| crystal | symmetry | theory | largest local magnetic moment (spin contribution) [μB] | lab value |
|---|---|---|---|---|
| BaNi2Hf2O8 | R-3 | PBE+U | 2.170 | - |
| MnPS3 | C2/m | DFT (r2SCAN) | 4.252 | ordered moment 4.43 μB (for Mn, by neutron diffraction) |